{"compound": "orthorhombic ordered W0.5Mo0.5 (010)", "space_group": "Cmmm, no. 65", "system": "4.4 Å film", "method": "RPBE", "remark": "doubtful: it includes the strain energy of another functional's geometry", "γ_surf [J m⁻²]": 2.7}
{"compound": "monoclinic PtPdCl4", "space_group": "Pc, no. 7", "system": "two-dimensional crystal, 2 layers", "method": "PBE+D3(BJ)", "valence band maximum below the vacuum level [eV]": 6.3}
{"compound": "monoclinic PdLiPt3", "space_group": "P2/m, no. 10", "method": "optB88-vdW", "density of electronic states g(E) within roughly 0.4 eV on either side of the Fermi level [states/eV per atom]": 0.811}
{"compound": "tetragonal Sn2TiZrBa4O12", "space_group": "I4/mmm, no. 139", "method": "PBEsol", "E_mix (ref. Ba2TiSnO6 and Ba2ZrSnO6, both P4/mmm) [meV atom⁻¹]": -2.433}
{"compound": "monoclinic Mo2Nb2Ta2C3 (001)", "space_group": "C2/m, no. 12", "system": "14.0 Å film", "method": "PBE", "remark": "doubtful: it includes the strain energy of another functional's geometry", "γ_surf [J m⁻²]": 2.3}
{"compound": "rhombohedral BiSbSe2Te", "space_group": "R3m, no. 160", "system": "two-dimensional crystal, 1 layer", "method": "HSE06", "calculated direct band gap [eV]": 1.581, "measured": "bulk BiSbSe2Te (alloy, R-3m): band gap 0.16 eV (300 K, onset of infrared transmittance)"}
{"compound": "trigonal Al5GaN5P", "space_group": "P3m1, no. 156", "system": "mercury substituting for aluminum (HgAl) (site 2 of 5), 1 in 15", "method": "PBE", "remark": "doubtful: it includes the strain energy of another functional's geometry", "substitutional energy [eV]": 4.2}
{"compound": "trigonal CV2", "space_group": "P-3m1, no. 164", "system": "neutral carbon monovacancy (v_C), 27-atom cell, V-rich", "method": "WC", "remark": "doubtful: it includes the strain energy of another functional's geometry", "E_f [eV]": 1.0}